Computed values

LDA run on ZnAl2Se4 in Fd-3m finished: computed min. direct gap = 1.609 eV [experiment: ZnAl2Se4 (I-4): band gap = 3.5 eV (single crystal, 298 K)]
PET-OMat-S (machine-learned potential) run on Rb2PtC2 in P-3m1, under biaxial strain of +1.5% in the (0001) plane finished: average volume per atom = 28 A^3/atom [experiment: unstrained Rb2PtC2 (P-3m1): volume = 26.08 Å³/atom (diffraction)]
PBE run on ruthenium diselenide (RuSe2) in Pnnm (remark: doubtful: it includes the strain energy of another functional's geometry) finished: formation energy from the elements = -0.4 eV per atom [experiment: RuSe2 (pyrite type, Pa-3): formation enthalpy = -161.5 kJ/mol (298 K)]
PET-OMAD-S (machine-learned potential) run on AuGa2 in Fm-3m finished: average volume per atom = 19 A^3/atom [experiment: volume = 18.57 Å³/atom (diffraction)]
r2SCAN run on PtCd in P4/mmm finished: average volume per atom = 17 A^3/atom
SCC-DFTB (tight binding) run on diamond (carbon), under biaxial strain of -1.6% in the (001) plane finished: average volume per atom = 5 A^3/atom [experiment: unstrained C (Fd-3m): volume = 5.67 Å³/atom (diffraction)]
PET-OMAD-S (machine-learned potential) run on B1 niobium(IV) carbide finished: bulk modulus B0 = 265 GPa [experiment: bulk modulus = 300 GPa (room-temperature experiment of Brown et al. 1966)]
r2SCAN run on beta-quartz beryllium fluoride finished: density ρ = 2.143 g/cc, lattice constant c = 5.335 angstrom, shortest distance between beryllium and a neighbouring atom = 1.545 angstrom [experiment: a = 4.9, c = 5.38 Å (diffraction); BeF2 (amorphous): density = 1.986 g/cm³ (298 K)]